Calculated properties

Formula & Symmetry & System & observed & Functional & Remark & Result \\
\hline
Sr(N$_{3}$)$_{2}$ (011) surface & Fddd & - & - & DFT (r2SCAN) & - & ionization energy 6.5 eV \\
Ba$_{2}$Ca(BO$_{3}$)$_{2}$ & C2/m & - & volume = 13.76 Å³/atom (diffraction) & DFT (r2SCAN) & - & atomic volume 14 Å3/atom \\
BaIn$_{2}$Te$_{2}$Se$_{2}$ & Cccm & - & - & hybrid DFT (HSE06) & - & calculated bandgap 2.3 eV \\
ThFeAl$_{4}$ & Cmcm & - & - & DFT (r2SCAN) & - & calculated bandgap 0.0 eV \\
KSbS$_{2}$ & C2/c & - & - & DFT (r2SCAN) & - & net magnetic moment μ 0.0 μB/atom \\
Ag$_{4}$HgGe$_{2}$S$_{7}$ & Cc & - & - & hybrid DFT (HSE06) & - & calculated min. direct gap 1.74 eV; calculated E$_{gap}$ with SO coupling 1.65 eV \\
CdIn$_{4}$As$_{4}$Se & R3m & - & - & hybrid DFT (HSE06) & - & calculated min. direct gap 0.43 eV; calculated E$_{gap}$ with SO coupling 0.30 eV \\
PdRh2Se4 & Fd-3m & - & - & r²SCAN+rVV10 & - & crystal density 7.51 g/cm3; signed distance to the hull of all other phases (positive above) 17 meV per atom; cohesive energy 4.31 eV/atom; total density of states (TDOS) at E$_{F}$ 0.45 per eV per atom \\
Hg$_{2}$ZnSe$_{2}$S & Cmc2$_{1}$ & - & - & the study of doping limits (r²SCAN+rVV10, against HSE06's band edges) & - & depth of the n-type pinning level below the bottom of the conduction band -0.55 eV \\
Ti16MnC8As7 & P-6m2 & - & - & DFT (r2SCAN) & - & net magnetic moment μ 0.0 μB/atom \\
SrGaGeH & P3m1 & - & - & DFT (r2SCAN) & - & formation energy -0.6 eV/atom \\
MgCo$_{16}$Ge$_{7}$O$_{32}$ & Cm & - & - & hybrid DFT (HSE06) & the magnetic order is undecided & maximum on-site magnetic moment 2.99 Bohr magnetons; magnetisation μ$_{0M}$ 1.01 T; ferromagnetic stabilization energy relative to the lowest competing magnetic order 1 meV per magnetic atom \\
Mg2In2Se5 & P-3m1 & - & - & DD-r²SCANH with spin-orbit coupling & - & E$_{g}$^dir − E$_{g}$ (DD-r2SCANH) 0.00 eV \\
GdFe$_{4}$Al$_{8}$ (211) surface & I4/mmm & - & - & DFT (r2SCAN) & - & γ$_{surf}$ 1.9 J/m^2 \\
Ag2In2GeS6 & Cc & - & - & the study of doping limits (r²SCAN+rVV10, against HSE06's band edges) & - & depth of the n-type pinning level below the bottom of the conduction band 0.17 eV; p-type doping limit above the VBM 0.66 eV \\
tetragonal Mo$_{2}$N (105) surface & - & - & Mo2N (phase not stated): work function = 5.33 eV & r²SCAN+rVV10 & - & workfunction 3.9 eV \\
Mg$_{3}$NiRh$_{2}$ & Cmmm & - & - & DFT (r2SCAN) & - & formation energy -0.4 eV/atom \\
CuPt-ordered GaAlAs$_{2}$ & - & - & - & an optimally tuned hybrid (PBE-based) & - & tuned short-range Fock exchange fraction α 30.8 %; spatial spread of the Wannier orbital on which the hybrid functional is tuned 3.01 Å² \\
Ba$_{16}$HfSn$_{7}$S$_{32}$ & P1 & - & - & DD-r²SCANH with spin-orbit coupling & - & calculated bandgap 3.7 eV \\
LiNi$_{6}$Ga$_{6}$ & P6/mmm & - & - & DFT (r2SCAN) & - & atomic volume 13 Å3/atom \\
Th2C & Fd-3m & - & - & DFT (r2SCAN) & the magnetic order is undecided & maximum on-site magnetic moment 0.06 Bohr magnetons; magnetisation μ$_{0M}$ 0.09 T; modulus of the electron spin polarization P(E$_{F}$) 21 % \\
FeO & C2/c & - & FeO (Fm-3m): ordered moment = 4.03 μB (for Fe, for the composition Fe₀.₉₉O, at 8 K, by neutron diffraction, on a powder) & r²SCANh & - & maximum on-site magnetic moment 3.37 Bohr magnetons; magnetisation μ$_{0M}$ 0.00 T; ferromagnetic stabilization energy relative to the lowest competing magnetic order -48 meV per magnetic atom \\
Sr3Hg3Bi4 & I-43d & - & - & r²SCAN+rVV10 & - & net magnetic moment μ 0.0 μB/atom \\
Tl$_{2}$Hg$_{5}$Te$_{8}$ & I$\bar{4}$m2 & substitutional sodium impurity at the mercury site (NaHg) & - & the study of a defect (r²SCAN+rVV10, against HSE06's band edges) & - & dopant formation energy at mid-gap 0.52 eV \\